We ran OFR2 on Y4GaAs5 (Imm2) and found that its cell volume per atom is 31 Å^3/atom.
When Ga<sub>3</sub>AsBi<sub>2</sub> (I-4m2) is calculated with optB88-vdW, the cell volume per atom is 31 Å^3/atom.
We ran optPBE-vdW on MgZnY<sub>4</sub>O<sub>8</sub> (F-43m) and found that its cell volume per atom is 15 Å^3/atom.
When BiTeF (P6<sub>3</sub>mc) is calculated with DFT (PBEsol), the cell volume per atom is 27 Å^3/atom.
When Sc<sub>2</sub>AuGa<sub>3</sub> (P3m1) is calculated with HISS, the cell volume per atom is 18 Å^3/atom.
Experiment gives CaCd2Sb2 (P-3m1) a volume of 28.44 Å³/atom (diffraction). We ran DFT (PBEsol) on CaCd<sub>2</sub>Sb<sub>2</sub> (P-3m1) and found that its cell volume per atom is 28 Å^3/atom.
We ran DFT (PBEsol) on Ta<sub>2</sub>GeP (Pc) and found that its cell volume per atom is 16 Å^3/atom.
We ran PET-OMAD-S (machine-learned potential) on Ta2AlC MAX phase (P63/mmc) (+1.2% biaxial strain in the (10-10) plane) and found that its cell volume per atom is 14 Å^3/atom.
When Mn<sub>4</sub>Al<sub>3</sub>Si (P4/mmm) (+2.25% biaxial strain in the (001) plane) is calculated with MACE-MPA-0 (machine-learned potential), the cell volume per atom is 13 Å^3/atom.
When In<sub>4</sub>AlAs<sub>2</sub>P<sub>3</sub> (Imm2) is calculated with DFT (PBEsol), the cell volume per atom is 25 Å^3/atom.
We ran optB86b-vdW on InGa<sub>2</sub>AlP<sub>4</sub> (P-4m2) and found that its cell volume per atom is 22 Å^3/atom.
We ran optPBE-vdW on Ir<sub>2</sub>SnGeSe<sub>8</sub> (P-1) and found that its cell volume per atom is 24 Å^3/atom.
When Nb<sub>4</sub>WC<sub>2</sub>N<sub>3</sub> (P-6m2) is calculated with DFT (PBEsol), the cell volume per atom is 11 Å^3/atom.
When Sr<sub>2</sub>ZnAl (R3m) is calculated with vdW-DF2, the cell volume per atom is 37 Å^3/atom.
We ran DFT-LDA on HfZrO (P3m1) and found that its cell volume per atom is 15 Å^3/atom.
When Hf<sub>6</sub>Ag<sub>5</sub>Au (Cmm2) is calculated with PET-OMat-S (machine-learned potential), the cell volume per atom is 20 Å^3/atom.